First-principles data

monoclinic ordered Mg0.5Zn0.5O (Pm), -1.5% biaxial strain parallel to (001) by PBE => length of lattice vector a 5.154 angstrom, length of lattice vector b 3.253 angstrom, c-axis lattice parameter 11.54 angstrom, theoretical density 4.176 g/cm3, mean nearest-neighbour distance 1.982 angstrom, d_min(Mg–first shell) 1.969 angstrom
rhombohedral ordered In0.5Ga0.5Sb (R-3m) by r2SCAN => length of lattice vector a 4.160 angstrom, c-axis lattice parameter 20.73 angstrom, theoretical density 6.863 g/cm3, mean nearest-neighbour distance 2.919 angstrom
orthorhombic Ca3In2As4 (Pnnm), +3% biaxial strain parallel to (010) by PBEsol => length of lattice vector a 6.713 angstrom, length of lattice vector b 15.74 angstrom, c-axis lattice parameter 4.456 angstrom, theoretical density 4.583 g/cm3, mean nearest-neighbour distance 2.790 angstrom, d_min(As–first shell) 2.673 angstrom; vs experiment: Ca3In2As4 (Pnnm): a = 6.595 Å (crystal structure determination, on the paper's own axes); unstrained Ca3In2As4 (orthorhombic): density = 4.69 g/cm³ (calculated from X-ray cell)
Ag2CuIn3Sn2 (Pm) by PBE => length of lattice vector a 5.677 angstrom, length of lattice vector b 4.461 angstrom, c-axis lattice parameter 7.411 angstrom, theoretical density 7.622 g/cm3, mean nearest-neighbour distance 2.761 angstrom, β (conventional cell) 91.40 deg
orthorhombic Co2NiSi6 (Immm), at 20 GPa by PBE => length of lattice vector a 3.683 angstrom, length of lattice vector b 5.210 angstrom, c-axis lattice parameter 11.04 angstrom, theoretical density 5.412 g/cm3, mean nearest-neighbour distance 2.247 angstrom, d_min(Ni–first shell) 2.264 angstrom
hexagonal ScAuGa (P63mc), +1.6% biaxial strain parallel to (0001) by PBE => length of lattice vector a 4.522 angstrom, c-axis lattice parameter 6.389 angstrom, theoretical density 9.150 g/cm3, mean nearest-neighbour distance 2.746 angstrom, d_min(Ga–first shell) 2.618 angstrom, maximum first-shell Ga–neighbour separation r_max 2.618 angstrom
Hf5S2Se8 (P-3m1) by PBE+D3(BJ) => length of lattice vector a 3.696 angstrom, c-axis lattice parameter 30.11 angstrom, theoretical density 7.403 g/cm3, mean nearest-neighbour distance 2.636 angstrom
orthorhombic MnFe2Co2 (Imm2), -2% [100] uniaxial strain by PBEsol (remark: doubtful) => length of lattice vector a 2.385 angstrom, length of lattice vector b 3.478 angstrom, c-axis lattice parameter 12.11 angstrom, theoretical density 9.408 g/cm3, mean nearest-neighbour distance 2.385 angstrom, d_min(Co–first shell) 2.385 angstrom
rhombohedral MgSnO3 (R32), +1.2% [11-20] uniaxial strain by PBEsol => length of lattice vector a 5.255 angstrom, c-axis lattice parameter 14.15 angstrom, theoretical density 5.579 g/cm3, mean nearest-neighbour distance 2.046 angstrom, d_min(O–first shell) 2.040 angstrom, maximum first-shell O–neighbour separation r_max 2.218 angstrom
monoclinic MnGaNbO5 (C2/c) by PBE+U => length of lattice vector a 6.412 angstrom, length of lattice vector b 9.300 angstrom, c-axis lattice parameter 7.488 angstrom, β (conventional cell) 113.2 deg
Cu2CoInF7 (Imma) by PBE+U => length of lattice vector a 7.736 angstrom, length of lattice vector b 10.90 angstrom, c-axis lattice parameter 7.192 angstrom
orthorhombic NiGe, -0.8% biaxial strain parallel to (001) by PBE => length of lattice vector a 5.364 angstrom, length of lattice vector b 3.449 angstrom, c-axis lattice parameter 5.878 angstrom, theoretical density 8.021 g/cm3, mean nearest-neighbour distance 2.348 angstrom, d_min(Ni–first shell) 2.348 angstrom; vs experiment: NiGe (Pnma): a = 5.381, b = 3.428, c = 5.811 Å (on the paper's own axes)
Zn2GaIn3O8 (R-3m), +2.4% biaxial strain in the (0001) plane by r2SCAN => length of lattice vector a 6.401 angstrom, c-axis lattice parameter 14.84 angstrom, theoretical density 6.367 g/cm3, mean nearest-neighbour distance 2.057 angstrom, d_min(Zn–first shell) 1.964 angstrom, maximum first-shell Zn–neighbour separation r_max 2.087 angstrom
δ-NbN by PBEsol => length of lattice vector a 4.378 angstrom, theoretical density 8.464 g/cm3, mean nearest-neighbour distance 2.189 angstrom; vs experiment: a = 4.388 Å (fcc), density = 8.3 g/cm³ (δ, cubic)
orthorhombic TaNbS5 (Imma), at 2 GPa by PBE => length of lattice vector a 4.808 angstrom, length of lattice vector b 9.437 angstrom, c-axis lattice parameter 14.96 angstrom, theoretical density 4.247 g/cm3, mean nearest-neighbour distance 2.333 angstrom, d_min(Ta–first shell) 2.217 angstrom
BaCaW2O8 (I-4), -1.5% biaxial strain in the (001) plane by PBEsol => length of lattice vector a 5.364 angstrom, c-axis lattice parameter 12.09 angstrom, theoretical density 6.425 g/cm3, mean nearest-neighbour distance 1.917 angstrom, d_min(W–first shell) 1.782 angstrom, maximum first-shell W–neighbour separation r_max 1.786 angstrom
orthorhombic KEu2GaP2 (Ibam) by PBE+U => length of lattice vector a 6.406 angstrom, length of lattice vector b 16.59 angstrom, c-axis lattice parameter 6.138 angstrom
hexagonal Dy3Ni13B2 (P6/mmm) by PBE => length of lattice vector a 4.930 angstrom, c-axis lattice parameter 10.88 angstrom; vs experiment: a = 4.922 Å (298 K)
Co3NiSi8 (Cmmm), -0.5% biaxial strain in the (001) plane by LDA => length of lattice vector a 7.463 angstrom, length of lattice vector b 10.54 angstrom, c-axis lattice parameter 3.755 angstrom, theoretical density 5.175 g/cm3, mean nearest-neighbour distance 2.277 angstrom, d_min(Co–first shell) 2.271 angstrom
monoclinic ordered Zr0.5Ti0.5O2 (Pc), +1.5% [100] uniaxial strain by PBEsol => length of lattice vector a 5.025 angstrom, length of lattice vector b 4.927 angstrom, c-axis lattice parameter 5.326 angstrom, theoretical density 5.151 g/cm3, mean nearest-neighbour distance 1.917 angstrom, d_min(Ti–first shell) 1.839 angstrom; vs experiment: unstrained Zr0.5Ti0.5O2 (orthorhombic, Pbcn): density = 5.15 g/cm³ (theoretical density from unit cell)
NbMoN2 (P-6m2), at 2.5 GPa by r2SCAN => length of lattice vector a 2.908 angstrom, c-axis lattice parameter 11.28 angstrom, theoretical density 8.714 g/cm3, mean nearest-neighbour distance 2.187 angstrom, d_min(Mo–first shell) 2.170 angstrom, maximum first-shell Mo–neighbour separation r_max 2.173 angstrom
hexagonal MoAl5 (P6322) by PBE => length of lattice vector a 4.912 angstrom, c-axis lattice parameter 8.886 angstrom, theoretical density 4.129 g/cm3, mean nearest-neighbour distance 2.756 angstrom; vs experiment: a = 4.912, c = 8.86 Å (diffraction); MoAl5 (phase not stated): density = 3.981 g/cm³ (X-ray)
monoclinic ordered W0.5Mo0.5O3 (P21), +0.8% biaxial strain parallel to (001) by PBEsol => length of lattice vector a 3.934 angstrom, length of lattice vector b 7.502 angstrom, c-axis lattice parameter 7.572 angstrom, theoretical density 5.584 g/cm3, mean nearest-neighbour distance 1.779 angstrom, d_min(O–first shell) 1.730 angstrom
orthorhombic MoAg (Cmmm) by PBEsol => length of lattice vector a 3.716 angstrom, length of lattice vector b 3.743 angstrom, c-axis lattice parameter 4.512 angstrom, theoretical density 10.79 g/cm3, mean nearest-neighbour distance 2.637 angstrom